| compound | symmetry | system | method | remark | result | lab value |
|---|---|---|---|---|---|---|
| NaBC | P63/mmc | under biaxial strain of +1.5% in the (0001) plane | r²SCAN+D3(BJ)-ATM | without LO-TO splitting | highest-frequency Γ mode without LO–TO splitting 1015 1/cm | - |
| NaInSe2 | R-3m | - | vdW-DF2 | - | volume 27.0 Å3/atom | volume 23.79 Å³/atom (diffraction) |
| TaCo2Al | Fm-3m | under uniaxial strain of -2.25% in the [110] direction | hybrid DFT (HSE06) | - | lowest ω_opt(Γ) (< 0 if imaginary) 194.9 1/cm | - |
| TaZrC2 | Pmmn | using the TaNbC2 cell parameters | DFT (LDA) | - | near-Fermi-level density of states (DOS, window half-width ≈ 0.2 eV) 0.263 states/eV per atom | - |